First-principles data

With r2SCAN, we obtain for beta-tin Si (space group I41/amd) a bulk modulus B0 of 112 GPa. Experimentally, Si (cubic) has a bulk modulus of 97.8 GPa (single crystal, 293 K, from single-crystal elastic constants).

With PBEsol, we obtain for BaHgO2 (space group R-3m) a bulk modulus B0 of 52 GPa.

Calculations on La3YS4 (space group Pm-3m) with PET-OMAD-S (machine-learned potential) yield a bulk modulus B0 of 75 GPa.

With PBEsol, we obtain for Ti3NbH8 (space group #221) a bulk modulus B0 of 160 GPa.

With PBEsol, we obtain for TiVC2 (space group P4/mmm) a bulk modulus B0 of 295 GPa.

With EAM (force field), we obtain for TaTiMo2 (space group #10) a bulk modulus B0 of 196 GPa.

Calculations on hcp Cd (space group P63/mmc) (at 4 GPa) with PBEsol (remark: doubtful: the cell's symmetry or starting geometry may have kept it from a lower structure) yield a bulk modulus B0 of 84 GPa. As measured, Cd (P63/mmc) at ambient pressure has a bulk modulus of 46.7 GPa (300 K).

Calculations on MgPb3Se4 (space group #221) with PBEsol yield a bulk modulus B0 of 55 GPa.

Calculations on 2H-SiC (biaxial ε∥ = +2%, (0001) plane) with PBEsol yield a bulk modulus B0 of 193 GPa. In the lab, unstrained SiC (β (3C), F-43m) shows a bulk modulus of 225 GPa (298 K, from elastic constants).

With PBEsol, we obtain for zinc-blende BAs (biaxial ε∥ = +0.8%, (111) plane) a bulk modulus B0 of 132 GPa. In experiments on unstrained BAs (zinc blende, F-43m), the bulk modulus is 148 GPa.

Calculations on B2NP (space group P3m1) with GFN1-xTB (tight binding) yield a bulk modulus B0 of 218 GPa.

With PBEsol, we obtain for MgO (biaxial ε∥ = -1.2%, (111) plane) a bulk modulus B0 of 171 GPa. In the lab, unstrained MgO (rock-salt, Fm-3m) shows a bulk modulus of 167 GPa (extrapolated to the athermal limit).

With PBEsol, we obtain for GaN a bulk modulus B0 of 190 GPa. Experiment gives it a bulk modulus of 194 GPa (hexagonal, Voigt average of measured single-crystal stiffnesses).

With MACE-MPA-0 (machine-learned potential), we obtain for TiWRuIr (space group #99) a bulk modulus B0 of 217 GPa.

With PBEsol, we obtain for ferroelectric LiTaO3 (space group #161) a bulk modulus B0 of 131 GPa. Experiment gives it a bulk modulus of 124.6 GPa (single crystal, 298 K, constant E, Reuss value from measured single-crystal elastic constants).

Calculations on MgZnO2 (space group #156) (biaxial ε∥ = +1.5%, (0001) plane) with PBEsol yield a bulk modulus B0 of 122 GPa.

With PBEsol, we obtain for Co2HfSi2 (space group #139) a bulk modulus B0 of 207 GPa.

Calculations on AgCuAl2 (space group #187) with PET-OMAD-S (machine-learned potential) yield a bulk modulus B0 of 105 GPa.

With r2SCAN, we obtain for WNb2CN2 (space group #187) a bulk modulus B0 of 326 GPa.

Calculations on MgZn2Se3 (space group #119) with WC yield a bulk modulus B0 of 56 GPa.

With PET-MAD-S 1.6 (machine-learned potential), we obtain for Ta2NbCN2 (space group #187) a bulk modulus B0 of 273 GPa.

Calculations on TaHfN (space group #129) with PBEsol yield a bulk modulus B0 of 223 GPa.

With PBEsol, we obtain for B1 TaC a bulk modulus B0 of 347 GPa. In the lab, it shows a bulk modulus of 330 GPa (298 K, isothermal).

Calculations on MoPt2-type VPt2 (space group #71) with PBEsol yield a bulk modulus B0 of 280 GPa.

With PET-OMAD-S (machine-learned potential), we obtain for rock-salt ScSb (at 3 GPa) a bulk modulus B0 of 83 GPa. When ScSb (Fm-3m) at ambient pressure is measured, the bulk modulus is 58 GPa.

Calculations on HfTaC2 (space group P4/mmm) with r2SCAN yield a bulk modulus B0 of 291 GPa.

Calculations on Ga2AlNP2 (space group Imm2) with PBEsol yield a bulk modulus B0 of 107 GPa.

Calculations on InN (biaxial ε∥ = +2.4%, (0001) plane) with PBEsol yield a bulk modulus B0 of 118 GPa. Experimentally, unstrained InN (wurtzite, P63mc) has a bulk modulus of 125.5 GPa (X-ray diffraction).

With MACE-MPA-0 (machine-learned potential), we obtain for HfZrGeSi (space group #123) a bulk modulus B0 of 109 GPa.

Calculations on TiNbC (space group #160) with PBEsol yield a bulk modulus B0 of 184 GPa.

Calculations on HAlO2 (space group Pmn21) with PET-OMAD-S (machine-learned potential) yield a bulk modulus B0 of 173 GPa. Measurements on HAlO2 (Pmn21) find a bulk modulus of 162.9 GPa (single crystal, Brillouin scattering).

Calculations on Al3P2As (space group Imm2) with LDA yield a bulk modulus B0 of 84 GPa.